First-principles data

Hg₃Ag in Cmmm, orthorhombic by HSE06 hybrid DFT → calculated band gap 0.0 eV
ZrNi₅ in Cmmm, orthorhombic, +1.6% uniaxial strain along [010] by r2SCAN meta-GGA → lattice constant a 3.643 Å, lattice constant b 10.88 Å, lattice constant c 3.655 Å, density 8.816 g/cm³, mean distance to the nearest neighbour 2.494 Å, shortest distance from Zr to its first shell of neighbours 2.580 Å
SrBiS₂Cl in C2/m, monoclinic by r2SCAN+D4 → hole mass (harmonic mean over directions) 2.853 m_e
Ni₃Ag₂Bi in P6̄m2, hexagonal, on the lattice of Ni3In2Bi by r2SCAN meta-GGA → lowest optical phonon at the zone centre (negative if imaginary) 38.68 cm⁻¹
WCo2Ni in I4/mmm by r2SCAN meta-GGA → density of states within about 0.2 eV of the Fermi level 1.046 states/eV per atom, mean Fermi velocity 2.402 10⁵ m/s
AgCuAl2 in Pmmm by DFT-LDA → density of states within about 0.2 eV of the Fermi level 0.328 states/eV per atom, mean Fermi velocity 9.334 10⁵ m/s
La₂HfZrN₂O₄ in C2, monoclinic by HSE06 hybrid DFT → calculated band gap 3.3 eV
Hf₂Co₃Al in R3̄m, rhombohedral by PET-OMat-S (machine-learned potential) → elastic constant C44 53.77 GPa, Poisson's ratio (Hill average) 0.293, longitudinal speed of sound in a polycrystal 4.990 km/s, transverse speed of sound in a polycrystal 2.701 km/s, elastic Debye temperature 371.1 K
PbCl₂ in P2₁/m, monoclinic by LAK → volume 31 Å³/atom [lab value: PbCl2 (Pnma): volume 25.91 Å³/atom (diffraction)]
Sr₂Ir₂AlSi in P4mm, tetragonal by HSE06 hybrid DFT → density of states within about 0.4 eV of the Fermi level 0.411 states/eV per atom, highest zone-centre vibration of the computed cell 385.4 cm⁻¹
MgCd2HgSe4 in I-42m, +2.4% biaxial strain in the (001) plane, other dimensions held by r2SCAN meta-GGA → calculated band gap 1.0 eV
YHfSb in P4/nmm, tetragonal by PET-MAD-S 1.6 (machine-learned potential) → volume 25 Å³/atom
ordered Sc₀.₈Ga₀.₂N in Immm, orthorhombic by r2SCAN meta-GGA → hole mass (harmonic mean over directions) 0.422 m_e, shear modulus (Hill average) 146.5 GPa, Young's modulus (Hill average) 357.7 GPa, Poisson's ratio (Hill average) 0.221, longitudinal speed of sound in a polycrystal 9.251 km/s
In₂AlGaN₃As in Pm, monoclinic by HSE06 hybrid DFT → calculated band gap 0.0 eV
BaIrSiO₆ in P312, trigonal, +2% uniaxial strain along [11-20], other dimensions held by r2SCAN+rVV10 → magnetic moment 0.3 μB/atom
V₂Ir₃Mg in P4/mmm, tetragonal by DFT (PBEsol) → lowest optical phonon at the zone centre (negative if imaginary) 74.23 cm⁻¹
Sc₃Ru₂Au in Cmmm, orthorhombic by WC → calculated band gap 0.0 eV
TiMoS3Se in P3m1 by r2SCAN+D3(BJ) → lowest optical phonon at the zone centre (negative if imaginary) 29.95 cm⁻¹
ordered Al₀.₅In₁.₅S₃ in Cm, monoclinic by DFT (PBEsol) → hole mass (harmonic mean over directions) 0.706 m_e, shear modulus (Hill average) 11.92 GPa, Young's modulus (Hill average) 30.15 GPa, highest zone-centre vibration of the computed cell 488.4 cm⁻¹, energy of mixing from In2S3 and Al2S3 in the I41md structure -2.869 meV/atom, Poisson's ratio (Hill average) 0.265
chalcopyrite ZnSnN₂, -1% uniaxial strain along [001] by HSE06 hybrid DFT → calculated smallest direct gap 1.185 eV
Sc₂CF₂ in P3̄m1, trigonal by r2SCAN+SOC → formation energy -2.7 eV/atom
InGa₅BAs₇ in R3m, rhombohedral, -1.5% uniaxial strain along [0001] by r2SCAN+rVV10 → volume 22 Å³/atom
NbV₂In in P4/mmm, tetragonal by DFT-LDA → density of states within about 0.4 eV of the Fermi level 0.855 states/eV per atom, energy of mixing from Nb3In and V3In in the P4/mmm structure 39.20 meV/atom
SrO in P63/mmc by vdW-DF-cx → volume 20 Å³/atom [lab value: SrO (Fm-3m): volume 17.01 Å³/atom (diffraction)]
CaMg₃Se₄ in Cm, monoclinic, -2.4% uniaxial strain along [010] by r2SCAN+D3(BJ) → energy relative to the unstrained cell 1.992 meV/atom, uniaxial stress, positive in tension -0.975 GPa
ScHf₄N₄ in I4/m, tetragonal by r2SCAN meta-GGA → lowest optical phonon at the zone centre (negative if imaginary) 134.3 cm⁻¹
CaPdTe in P6̄m2, hexagonal by vdW-DF3-opt1 → volume 24 Å³/atom
K₃Ta₂BiO₉ in P3̄m1, trigonal, +2.25% biaxial strain in the (0001) plane by DFT (PBEsol) → energy relative to the unstrained cell 12.39 meV/atom, mean in-plane stress, positive in tension 6.534 GPa
TiCuPt in P6₃/mmc, hexagonal, on the lattice of TiIrPt by r2SCAN meta-GGA → mean distance to the nearest neighbour 2.585 Å, mean distance from the Cu site to its 14 nearest neighbours 2.841 Å
Ta₂NbV₃C₃ in P3m1, trigonal by DFT (PBEsol) → lowest optical phonon at the zone centre (negative if imaginary) 55.90 cm⁻¹, resistivity from phonons at 300 K (in the basal plane) 32.06 μΩ cm, resistivity from phonons at 300 K (along c) 29.13 μΩ cm, electron-phonon coupling constant λ 0.167, electrons' mean free path at 300 K 9.874 nm
In₂Ga₃As₂Sb₃ in Imm2, orthorhombic by PET-MAD-S 1.6 (machine-learned potential) → bulk modulus 51 GPa
Mg₂SnSiN₄ in I4̄2m, tetragonal, at 2 GPa by DFT (PBEsol) → volume 12 Å³/atom